Compound & Space group & System & Functional & Remark & Result & experimental value \\
\hline
rock salt CrN & - & - & MACE-MPA-0 (machine-learned potential) & not the ground state; without LO-TO splitting & highest optical phonon frequency at Γ 223 cm-1 & CrN (Fm-3m): highest zone-centre phonon = 403 cm⁻¹ (film, 300 K, far-infrared ellipsometry) \\
CuTe2Cl & - & 2D slab, +1.2% in-plane biaxial strain & PET-MAD-S 1.6+D3(BJ) (machine-learned potential) & - & strain energy per atom 1.172 meV atom⁻¹; average in-plane stress σ2D (+ tensile, − compressive) 0.299 N/m & - \\
Ti3Co3Ge2Si & P-6 & biaxially strained by -1% in the (0001) plane & SCAN & - & DOS within ~0.2 eV of EF 0.629 states/eV per atom & - \\
TaVS5 & Pmm2 & - & PBE & - & magnetization M 0.05 Bohr magnetons per atom & - \\
Li2Nb2O3S3 & R3 & - & SevenNet-l3i5 (machine-learned potential) & - & softest optical mode frequency at q = 0 (negative if unstable) 38.62 cm-1 & - \\
Co3NiSiGe & P3m1 & - & SevenNet-0 (machine-learned potential) & - & Hill shear modulus 24.55 GPa; VRH Young's modulus 70.66 GPa; C11 272.7 GPa; C12 209.4 GPa; C13 122.9 GPa; C33 292.0 GPa & - \\
Pb4Sn2Nb2O13 & Imm2 & - & PBEsol & - & calculated minimum vertical band gap 1.851 eV & - \\
Ga3PAs2 & Pmm2 & +2% biaxial strain in the (100) plane & PBEsol & - & distance from P to its farthest first-shell neighbor 2.407 Å; lattice strain perpendicular to the (100) planes -0.947 % & - \\
W2CO & Cc & - & PBE & - & cell volume per atom 10.7 Å³/atom & - \\
CdZnHf4O10 & Amm2 & - & MACE-MPA-0 (machine-learned potential) & - & formation enthalpy -3.09 eV/atom & - \\
Eu2BO3I & P21/c & - & PBE+U & - & formation enthalpy -2.93 eV/atom & - \\
BN & - & 2D slab, +1% in-plane biaxial strain & PET-MAD-S 1.6 (machine-learned potential) & - & strain energy per atom 5.239 meV atom⁻¹; average in-plane stress σ2D (+ tensile, − compressive) 3.020 N/m & - \\
Fe & I4/mmm & +2.4% biaxial strain in (001), no Poisson relaxation & LDA & - & DOS within ~0.4 eV of EF 1.551 states/eV per atom; largest atomic spin magnetic moment 1.350 μB & unstrained Fe (γ, Fm-3m): ordered moment = 0.7 μB (for Fe, neutron diffraction) \\
CrNbS4 & P-6m2 & - & rVV10 & doubtful & formation enthalpy -0.91 eV/atom & - \\
LaYTaNbO8 & P2 & -0.75% biaxial strain in the (001) plane & PBEsol & - & cell volume per atom 12.7 Å³/atom & - \\
HgZnSeTe & R3m & - & PET-MAD-S 1.6 (machine-learned potential) & - & softest optical mode frequency at q = 0 (negative if unstable) 31.42 cm-1 & - \\